[HSE06@PBE] In3Ga5N8 (Pm), +1.5% biaxial strain in the (001) plane: computed minimum direct band gap = 1.785 eV
[PET-OMat-S (machine-learned potential)] NaSb (Fd-3m, no. 227): volume per atom = 28.2 Å³ per atom; vs experiment: NaSb (P21/c): volume = 29.80 Å³/atom (diffraction)